Simulation summary

tetragonal Na2Si2O5 [P4/mmm], +1% biaxial strain in the (100) plane by DFT (r2SCAN) => energy relative to the unstrained cell -1.110 meV/atom, mean in-plane stress, positive in tension -2.122 GPa
tetragonal IrMn [P4/mmm], +1.2% biaxial strain in the (001) plane by DFT (LDA) => volume 12.5 Å³/atom; vs observed: unstrained IrMn (P4/mmm): volume = 13.53 Å³/atom (diffraction)
orthorhombic ordered W0.5Mo0.5Te2 [Pmmn] by r²SCAN+rVV10 (remark: doubtful: it includes the strain energy of another functional's geometry) => energy of formation -0.18 eV/atom
Ga3AlN4 [P-43m], +1% uniaxial strain along [111], other dimensions held by DFT-PBEsol => energy relative to the unstrained cell 1.317 meV/atom, uniaxial stress, positive in tension 3.961 GPa
hexagonal Ru3Al2 [P-6m2] by DFT (r2SCAN) (remark: doubtful: the average over energy may be far from the value at the Fermi level itself, and can even change the other way) => density of states within about 0.2 eV of the Fermi level 1.189 states/eV per atom
hexagonal BaVS3 [P6_3/mmc], +3% shear strain between [0001] and [1-100] by DFT-PBEsol => mean distance to the nearest neighbour 2.546 Å, shortest distance from S to its first shell of neighbours 2.355 Å, longest distance from S to its first shell of neighbours 2.359 Å
Pd5Mg3 [Pbam], on the lattice of Pd5In3 by DFT-PBE => density of states within about 0.4 eV of the Fermi level 0.376 states/eV per atom
α-CsPbI3 [Pm-3m], at 2 GPa by PET-MAD-S 1.6+D3(BJ) (machine-learned potential) (remark: without LO-TO splitting) => top optical phonon 122 cm-1